Calculated properties

DFT-PBEsol predicts that Al6FeRu (Pmn2_1) has a volume of 16.2 Å³/atom.
SevenNet-l3i5+D3(BJ) (machine-learned potential) gives AsCs2PSr2 (P4mm) a bulk modulus of 17 GPa.
HISS predicts that the (101) surface of PdNiSn4 (P4/mmm) (7.3 Å film) (remark: doubtful: it includes the strain energy of another functional's geometry) has a surface energy of 0.66 J/m2.
SevenNet-0 (machine-learned potential) gives Cd2S3SeZn2 (R3m) a bulk modulus of 57 GPa.
DFT-PBEsol gives MgRbSb (P4/nmm) (remark: doubtful) a static dielectric constant of 12.4.
MS-B86bl predicts that the point defect V_Ta× in Hf3N4Ta (Pmm2) (32-atom supercell, referenced to the pure elements) (remark: doubtful: it includes the strain energy of another functional's geometry) has a formation energy of 1.88 eV.
r²SCAN+D3(BJ) predicts that the (11-20) facet of Cs2S3TeY2 (P3m1) (thickness t = 8.3 Å) has a calculated smallest direct gap of 2.375 eV.
DFT-PBEsol predicts that Al2As2InSb (I-4m2) has a lowest optical phonon at the zone centre (negative if imaginary) of 58.24 cm⁻¹.
MACE-MPA-0 (machine-learned potential) gives Co3Nb2Zn2 (R-3m) an elastic constant C44 of 35.76 GPa, a Poisson's ratio (Hill average) of 0.337, a longitudinal speed of sound in a polycrystal of 5.289 km/s, a transverse speed of sound in a polycrystal of 2.621 km/s and an elastic Debye temperature of 360.6 K.
DFT-r2SCAN gives Sr2Ag (Pnma) a density of states within about 0.4 eV of the Fermi level of 0.768 states/eV per atom.
r²SCAN+SOC gives the point defect Na_Zr in N5Ti2VZr2 (R-3m) (substitution level 1/8) (remark: doubtful: the cells may differ in a second way, such as a distortion that only some of them made, so their differences needn't come from the stated change) a density of states within about 0.4 eV of the Fermi level of 0.419 states/eV per atom.
AM05 predicts that Au5Co2Fe2Ni3 (Cm) has a density of states within about 0.4 eV of the Fermi level of 0.916 states/eV per atom, a spin polarisation near the Fermi level of -61.63 % and a largest spin moment on one atom of 2.926 μB.
DFT-HSE06 predicts that KNbO3 (Amm2) has a calculated widest gap near the Fermi level of 3.427 eV and a calculated gap between filled and empty levels of 3.427 eV.
SCAN+rVV10 gives BiP3Rh4S4 (R3) a hole mass (harmonic mean over directions) of 0.518 m_e and a median energy of the optical transitions of 3.414 eV.
Experiment gives AgIn2 (I4/mcm) a volume of 22.17 Å³/atom (diffraction). DFT-HSE06 predicts that CuAl2-type AgIn2 has a volume of 22.8 Å³/atom.
DFT-r2SCAN predicts that N5Nb3V2 (Cm) has a mean distance from V to its 6 nearest neighbours of 2.155 Å.
DFT-HSE06 predicts that Mn substituting for Si in Nb3Si2 (P4/mbm) (1 in 12) (remark: doubtful) has a substitution energy of 2.19 eV.
DFT-HSE06 gives the (0001) facet of GeSn (P6_3/mmc) (H-passivated thin film, t = 7.1 Å) a calculated smallest direct gap of 0.671 eV.
PBEsol+DMFT predicts that CuLa3O6 (Cmc2_1) has a largest lasting moment of a d shell in the paramagnet of 1.138 μB and a largest instantaneous moment of a d shell of 1.268 μB.
r²SCAN0 predicts that a neutral Te vacancy (site 4 of 7) in Zn8SeTe7 (P3m1) (48-atom cell) has a calculated widest gap near the Fermi level of 2.416 eV and a calculated gap between filled and empty levels of 2.416 eV.
HISS+SOC predicts that the (001) facet of PbTe2 (Pnnm) (thickness t = 9.5 Å) has a calculated smallest direct gap of 0.606 eV.
DFT-r2SCAN gives AsSbSnZn (I2_12_12_1) a lattice constant a of 6.096 Å, a lattice constant b of 6.098 Å and a lattice constant c of 12.21 Å.
DFT-r2SCAN gives the point defect Be_Al in Al2CuO4 (I4_1/amd) (substitution level 1/8) (remark: doubtful: it includes the strain energy of another functional's geometry) a substitution energy of 3.58 eV.
In the lab, undoped SrB4O7 (orthorhombic Pmn21) shows an optical gap of 10.33 eV (optical absorption edge). DFT-PBEsol gives F substituting for O (site 3 of 4) in SrB4O7 (Pmn21) (1 in 28) (remark: doubtful: the cell isn't fully relaxed) a calculated widest gap near the Fermi level of 4.591 eV and a calculated gap between filled and empty levels of 1.331 eV.
DFT-r2SCAN gives As2BaNbRh (I-4m2) a formation energy of -0.94 eV/atom.
r²SCAN+rVV10 gives Fe substituting for Pt (site 2 of 2) in HfSnPt2Se8 (P2/m) (1 in 4) a calculated gap between filled and empty levels of 0.000 eV.
HISS predicts that the point defect Au_Ni in L12 GeNi3 (Pm-3m) (dopant: Au, 16.7%) has a density of states within about 0.4 eV of the Fermi level of 0.296 states/eV per atom.
r²SCAN+SOC gives Te substituting for P in In4NP2As (Pmm2) (1 in 8) a density of states within about 0.4 eV of the Fermi level of 0.102 states/eV per atom.
HISS gives InNa5S4 (P2_1/m) a calculated band gap of 3.57 eV.
DFT-HSE06 predicts that the point defect La_Y in CrB-type SiY (substitution level 1/16) has a density of states within about 0.4 eV of the Fermi level of 0.427 states/eV per atom.
DFT-HSE06 predicts that CaGaBSnO6 (R3) has a formation energy of -2.21 eV/atom.
revTPSS gives the (11-20) surface of PbS (P63/mmc) (12.2 Å film) (remark: doubtful: it includes the strain energy of another functional's geometry) a surface energy of 0.36 J/m2.